Computed values

Cs4CaPb3Br12 [Im-3m] / MACE-MPA-0 (machine-learned potential) / volume: 42.4 Å^3/atom
Cs2ZrPCl [P-6m2] / DFT-LDA / volume: 36.9 Å^3/atom
lithium chromium oxide (LiCr3O8) [Pnnm, no. 58] / r2SCAN meta-GGA (remark: not the ground state) / volume: 11.6 Å^3/atom
Mn4Co4CN [P4/mmm, no. 123] / r2SCAN meta-GGA (remark: doubtful) / volume: 11.4 Å^3/atom
Nb2S3Se [Pm] / PBE+D3(BJ) / volume: 19.2 Å^3/atom
indium gallium telluride (InGaTe2) [P6_3mc, no. 186] / SevenNet-l3i5+D3(BJ) (machine-learned potential) / volume: 32.5 Å^3/atom
Ag3Zn3InSn intermetallic [Pm, no. 6] / SevenNet-0 (machine-learned potential) / volume: 19.5 Å^3/atom
face-centered cubic Ag / revPBE / volume: 18.4 Å^3/atom; vs experiment: volume 17.06 Å³/atom (diffraction)
W2SSe3 [C2/m, no. 12], (100) plane strained biaxially by +2% / PBE+D3(BJ) / volume: 19.8 Å^3/atom
Sn2GeSe3 [P-3m1] / r2SCAN meta-GGA / volume: 25.3 Å^3/atom
molybdenum tungsten boride (MoWB8) [C2/m, no. 12], ε_[001] = +2.4%, uniaxial / GGA-PBEsol / volume: 8.5 Å^3/atom
LaYAl2O6 [I-42m], -1.2% uniaxial strain along [100] / GGA-PBEsol / volume: 10.4 Å^3/atom
MgCuPBr [P4/mmm, no. 123] / GGA-PBE / volume: 18.9 Å^3/atom
In2Ga3BSb6 [Pmm2] / GGA-PBEsol / volume: 28.4 Å^3/atom
GeSiN2O [Cm], +1.5% uniaxial strain along [010] / PET-OMAD-S+D3(BJ) (machine-learned potential) / volume: 12.7 Å^3/atom
chromium molybdenum nitride (CrMoN2) [Pmm2, no. 25] / GGA-PBE / volume: 9.2 Å^3/atom
Ge2Au2Te5 [P-3m1, no. 164] / rev-vdW-DF2 / volume: 25.7 Å^3/atom
WCu intermetallic [R-3m, no. 166] / EAM (force field) / volume: 15.1 Å^3/atom
CoCuIn2 [P-6m2], at 3 GPa / PET-OMat-S (machine-learned potential) / volume: 16.6 Å^3/atom
yttrium scandium indium nitride (YSc2InN4) [Pmm2, no. 25], (001) plane strained biaxially by +2% / PET-OMAD-S (machine-learned potential) / volume: 12.7 Å^3/atom
CaMnF4 [I4/mcm], +2.4% biaxial strain in the (001) plane / GGA-PBE / volume: 13.9 Å^3/atom
Mn3Fe3Ni4 intermetallic [P4/mmm, no. 123], ε_[110] = +3.6%, uniaxial / PET-OMat-S (machine-learned potential) / volume: 11.3 Å^3/atom
Ti [Im-3m] / DFT-LDA / volume: 15.8 Å^3/atom; vs experiment: volume 17.68 Å³/atom (298 K, diffraction)
magnesium zinc oxide (Mg3ZnO4) [Pmmm, no. 47] / PET-OMAD-S+D3(BJ) (machine-learned potential) / volume: 9.2 Å^3/atom
C3Si [P-4m2] / GGA-PBEsol / volume: 7.9 Å^3/atom
1T-RhTe2 / vdW-DF (remark: doubtful: it relaxed to a cell whose proportions differ from the given one's by over 8%) / volume: 27.1 Å^3/atom; vs experiment: RhTe2 (Pa-3): volume 22.27 Å³/atom (diffraction)
Pd3Ni3GeSi2 [P-6, no. 174] / SevenNet-l3i5 (machine-learned potential) / volume: 13.1 Å^3/atom
NbTiAlC [P63mc] / PET-OMAD-S (machine-learned potential) / volume: 13.9 Å^3/atom
gallium aluminum antimonide (GaAl2Sb3) [P3m1, no. 156], at a pressure of 4 GPa / PET-OMat-S (machine-learned potential) / volume: 28.1 Å^3/atom
barium oxide (BaO2) [Fm-3m, no. 225] / MACE-MPA-0 (machine-learned potential) / volume: 20.0 Å^3/atom; vs experiment: BaO2 (I4/mmm): volume 16.52 Å³/atom (diffraction)
alpha-Sn / GFN1-xTB (tight binding) / volume: 34.4 Å^3/atom; vs experiment: volume 34.19 Å³/atom (diffraction)
cadmium zinc telluride (CdZnTe2) [R3m, no. 160], (0001) plane strained biaxially by -3.6% / PET-OMat-S (machine-learned potential) / volume: 31.3 Å^3/atom